DFT results

crystal; symmetry; system; theory; remark; cell volume per atom [Å^3/atom]; lab value
W2Co2CuAl3; Pmmm, orthorhombic; pressure: 8 GPa; DFT (PBE); -; 12.9; -
Ti5Al2C3; R-3m, rhombohedral; -; r2SCAN meta-GGA; -; 13.2; -
TiC (titanium monocarbide); P63/mmc, hexagonal; -; PET-OMAD-S (machine-learned potential); -; 12.0; TiC (Fm-3m): volume 10.13 Å³/atom (diffraction)
In2AlAsSb2; Imm2; +3.6% biaxial strain in the (100) plane; PBE+D4; -; 32.3; -
Ba3HfZr2O9; Cmmm; -; DFT (PBEsol); -; 14.6; -
Sr2CrReO6 (strontium chromium rhenium oxide); Fm-3m, cubic; ε_biax = +1.5% in the (111) plane; DFT (PBE); doubtful; 12.4; -
ordered Ga0.5Al0.5P; R3m, rhombohedral; pressure: 1.5 GPa; r2SCAN meta-GGA; -; 20.3; -
SrZrO3 (SZO); Pnma, orthorhombic; ε_biax = +0.75% in the (001) plane; SevenNet-l3i5+D3(BJ) (machine-learned potential); -; 14.2; unstrained SrZrO3 (Pnma): volume 13.79 Å³/atom (diffraction)
hcp nickel; -; -; ADP (force field); -; 10.9; Ni (Fm-3m): volume 10.94 Å³/atom (diffraction)
Nb2O5; Cmmm; +2% uniaxial strain along [001]; r2SCAN meta-GGA; -; 14.0; unstrained Nb2O5 (C2/c): volume 11.91 Å³/atom (diffraction)
willemite-II silicon nitride; -; -; non-SCC DFTB (tight binding); -; 9.5; Si3N4 (P63/m): volume 10.39 Å³/atom (150 K, diffraction)
HfNbTi2Si4; Pmmm, orthorhombic; ε_biax = +1.6% in the (100) plane; DFT (PBEsol); -; 15.5; -
ordered Mg0.75Zn0.25O; Pm-3m, cubic; pressure: 10 GPa; DFT-LDA; -; 8.7; -
Ti3Co3GeSi2; P-6, hexagonal; uniaxial strain ε = +1.2% along [1-100]; DFT-LDA; -; 12.5; -
Sc2LuAlO6; P-6m2, hexagonal; uniaxial strain ε = -1.5% along [0001]; DFT (PBEsol); -; 11.8; -
antiperovskite Mn3PdN; Pm-3m, cubic; -; DFT (PBEsol); not the ground state; 11.5; volume 12.60 Å³/atom (diffraction)
Rb2Mg8YLuSb8; C2/m, monoclinic; ε_biax = +2% in the (001) plane; DFT (PBEsol); -; 29.7; -
NaMoO3; R-3c, rhombohedral; initial structure: R-3c; DFT (PBEsol); -; 11.4; -
Pb6S5Se; Amm2, orthorhombic; pressure: 1 GPa; DFT (PBEsol); -; 24.9; -
GeS (germanium monosulfide); R3m, rhombohedral; -; AM05; -; 19.5; GeS (Pnma): volume 20.48 Å³/atom (diffraction)
Si3CGe2; P3m1, trigonal; -; DFT-LDA; -; 16.8; -
In2NP; P-6m2, hexagonal; -; rev-vdW-DF2; -; 21.5; -
TaWMo6; Pm; -1% biaxial strain in the (001) plane; EAM (force field); -; 15.7; -
ordered Ge0.5Si0.5O2; I41/amd, tetragonal; -; WC; -; 9.5; -
SbB2As3; P-6m2, hexagonal; -; PBE+D3(BJ); -; 20.8; -
ordered GaTe0.75Se0.25; P-3m1, trigonal; 0% unlike-species pairs, P-3m1 ordering; PBE+D3(BJ); -; 28.6; -
Mo3C2P; R32, rhombohedral; -; PET-OMat-S (machine-learned potential); -; 11.8; -
Fe7Co; Im-3m, cubic; ε_biax = +2.4% in the (001) plane; PET-OMat-S (machine-learned potential); -; 11.8; -
ordered W0.5Mo0.5; Cmmm, orthorhombic; ε_biax = +1% in the (010) plane; DFT (PBE); -; 16.2; -
MgZnO2; R-3m; -; DFT (PBEsol); -; 9.5; -
Nb6AsP5; C2, monoclinic; -; DFT (PBE); -; 16.2; -
HfSnO4; Cmmm, orthorhombic; ε_biax = +1% in the (001) plane; PET-OMat-S (machine-learned potential); -; 12.9; -